DFT results

Within r2SCAN, Cu substituting for Mo in MoP [P3m1] (1 in 18) is found to have a unit-cell edge length a of 3.240 Å, a cell length c of 3.178 Å, an average distance from the impurity site to the 6 nearest atoms of 2.474 Å and a ΔV_atom/V_atom of 0.157 %.
Al₇P₅Sb₂ [Cm] was studied in r2SCAN, where its unit-cell edge length a equals 6.936 Å, its b-axis lattice constant equals 4.004 Å and its cell length c equals 23.13 Å.
Within r2SCAN, S substituting for C in Sc3CP [Cmcm] (1 in 6) is found to have a unit-cell edge length a of 3.560 Å, a b-axis lattice constant of 11.13 Å, a cell length c of 8.587 Å, an average distance from the impurity site to the 6 nearest atoms of 2.486 Å and a ΔV_atom/V_atom of 2.231 %.
Substitutional Cu on the Mn site in TiMnRh₂ [P4/mmm] (on 1 of 8 sublattice sites) was studied in r2SCAN, where its unit-cell edge length a equals 3.088 Å, its cell length c equals 6.023 Å, its average distance from the impurity site to the 14 nearest atoms equals 2.831 Å and its ΔV_atom/V_atom equals -0.747 %.
Within r2SCAN, substitutional Hf on the vanadium site in B-vanadium pentoxide [C2/c] (on 1 of 8 sublattice sites) is found to have a unit-cell edge length a of 12.16 Å, a b-axis lattice constant of 4.675 Å, a cell length c of 5.415 Å, an average distance from the impurity site to the 3 nearest atoms of 2.009 Å and a ΔV_atom/V_atom of 4.901 %.
Experiment gives PrCoGe (P4/nmm) a = 4.149, c = 6.856 Å (diffraction). Within PBEsol, PrCoGe [P4/nmm] is found to have a unit-cell edge length a of 4.041 Å, a cell length c of 6.716 Å, a density of 8.251 g/cm^3, an average nearest-neighbor distance of 2.575 Å and a shortest interatomic distance of 2.392 Å.
V substituting for Hf (4-fold site) in Hf2Ti6C5 [Cm] (1 in 4) was studied in r2SCAN, where its unit-cell edge length a equals 10.62 Å, its b-axis lattice constant equals 6.181 Å, its cell length c equals 6.139 Å, its average distance from the impurity site to the 4 nearest atoms equals 2.080 Å and its ΔV_atom/V_atom equals -2.639 %.
Within PBEsol, CoV [P6₃/mmc] is found to have a unit-cell edge length a of 4.694 Å, a cell length c of 7.249 Å, a density of 7.915 g/cm^3, an average nearest-neighbor distance of 2.371 Å and a shortest interatomic distance of 2.239 Å.